Simulation summary

We ran Boltzmann equation in r²SCAN+U on BaMnTeO6 (P312) and found that its mean phonon Γ/ω (r2SCAN+U, 300 K) is 0.9 %.
Experiment gives RbPO3 (P21/c) a formation enthalpy of -1237 kJ/mol (298.15 K, National Bureau of Standards evaluation of decomposition pressures). We ran r²SCAN+rVV10 on RbPO$_{3}$ (P2$_{1}$/c) and found that its formation energy per atom is -2.49 eV/atom.